Calculated properties

Crystal	Symmetry	measured	Method	Result
KCdBr3	C2/c	-	HSE	calculated Eg^dir 2.75 eV
RbScO₂	R3̄m	-	HSE	calculated Eg^dir 5.32 eV; calculated fundamental gap including spin–orbit effects 4.90 eV
CoAu₂O₅	C2	-	r²SCAN	calculated Eg^dir 0.33 eV
Hg₂NiTeO₆	R3̄	-	HSE	calculated Eg^dir 1.92 eV; calculated fundamental gap including spin–orbit effects 1.91 eV; mass per unit volume 9.58 g/cm³; decomposition energy (negative if stable) 70 meV/atom
La₂Te₂S	Pnma	-	HSE	calculated Eg^dir 0.68 eV; calculated fundamental gap including spin–orbit effects 0.45 eV
TiGe₄O₁₀	P1̄	-	HSE	calculated Eg^dir 3.94 eV; calculated fundamental gap including spin–orbit effects 3.78 eV; mass per unit volume 5.82 g/cm³; decomposition energy (negative if stable) 25 meV/atom
β-cristobalite SiO₂	Fd3̄m	density = 2.21 g/cm³ (high cristobalite (cubic), high-temperature form); SiO2 (P42/mnm): optical gap = 8.75 eV (single crystal, 290 K, optical absorption threshold)	HSE	calculated Eg^dir 7.17 eV; mass per unit volume 1.97 g/cm³; decomposition energy (negative if stable) 12 meV/atom
BiAl(BO3)2	C2	-	HSEsol	calculated Eg^dir 5.99 eV; calculated fundamental gap including spin–orbit effects 5.25 eV; mass per unit volume 4.27 g/cm³; decomposition energy (negative if stable) 52 meV/atom
Co₈RhGe₈Te₇	P1	-	HSE	calculated Eg^dir 0.34 eV
Be₂GeSiAs₄	I4̄	-	HSE	calculated Eg^dir 1.72 eV; calculated fundamental gap including spin–orbit effects 1.15 eV
BaSrMgSi₂O₇	P2₁	-	HSE	calculated Eg^dir 6.43 eV
ZnGaAlO₄	Cmcm	-	HSE	calculated Eg^dir 4.11 eV; calculated fundamental gap including spin–orbit effects 4.09 eV
Cd(SeH)Br	P63mc	-	HSE	calculated Eg^dir 2.83 eV; calculated fundamental gap including spin–orbit effects 2.69 eV
CaCd2P2	P-3m1	band gap = 1.58 eV (powder, photoluminescence)	HSE	calculated Eg^dir 1.65 eV
ZnSiSb₂	I4̄2d	-	HSE06+D3	calculated Eg^dir 1.40 eV; calculated fundamental gap including spin–orbit effects 1.00 eV; mass per unit volume 5.32 g/cm³; decomposition energy (negative if stable) 59 meV/atom
NaSrSb	Pnma	-	HSE	calculated Eg^dir 1.75 eV; calculated fundamental gap including spin–orbit effects 1.55 eV
Sc₂TeS₂	Immm	-	HSE	calculated Eg^dir 2.13 eV; calculated fundamental gap including spin–orbit effects 1.52 eV
xenotime-type ScAsO₄	-	-	HSE	calculated Eg^dir 6.04 eV; calculated fundamental gap including spin–orbit effects 6.04 eV
ScSeS	P1̄	-	HSE	calculated Eg^dir 1.99 eV; calculated fundamental gap including spin–orbit effects 1.93 eV
Cu(C₅H₃O₂N₂)(N₃)	C2/c	-	HSE	calculated Eg^dir 2.96 eV
eulytine-type Bi₄Ge₃O₁₂	-	band gap = 4.1 eV (eulytite, 298 K, approximate)	HSE	calculated Eg^dir 4.99 eV; calculated fundamental gap including spin–orbit effects 4.47 eV
C₅H₄O₃N₂S₂	P1̄	-	HSE	calculated Eg^dir 3.27 eV
Mg₃HgTe₄	P4̄3m	-	r²SCANh	calculated Eg^dir 2.07 eV; mass per unit volume 4.78 g/cm³; decomposition energy (negative if stable) 9 meV/atom
AgCuGa₂O₄	P6̄m2	-	HSE	calculated Eg^dir 3.01 eV
CaBiTaO₅	P1	-	HSE	calculated Eg^dir 4.44 eV; calculated fundamental gap including spin–orbit effects 3.88 eV; mass per unit volume 7.65 g/cm³; decomposition energy (negative if stable) 26 meV/atom
Sr₃Si₂As₄	C2/c	-	HSE	calculated Eg^dir 1.50 eV; calculated fundamental gap including spin–orbit effects 1.47 eV
RbInTe	P6₃mc	-	HSE	calculated Eg^dir 1.50 eV
TlGaSe2	I4/mcm	density = 6.72 g/cm³ (TlSe type, high-pressure form II, directly measured density); TlGaSe2 (C2/c): band gap = 1.93 eV	r²SCANh	calculated Eg^dir 1.26 eV; calculated fundamental gap including spin–orbit effects 1.04 eV; mass per unit volume 6.74 g/cm³; decomposition energy (negative if stable) 14 meV/atom
Li₂SrI₄	C2/m	-	HSE	calculated Eg^dir 5.08 eV
stannite Cu₂ZnGeS₄	I4̄2m	band gap = 2.25 eV (stannite, 300 K, direct)	HSE	calculated Eg^dir 1.68 eV; calculated fundamental gap including spin–orbit effects 1.67 eV
BaHgO₂	R3̄m	-	HSE	calculated Eg^dir 4.01 eV
orthorhombic perovskite ScAlO₃	-	density = 4.28 g/cm³ (perovskite)	HSE	calculated Eg^dir 6.77 eV; mass per unit volume 4.31 g/cm³; decomposition energy (negative if stable) 26 meV/atom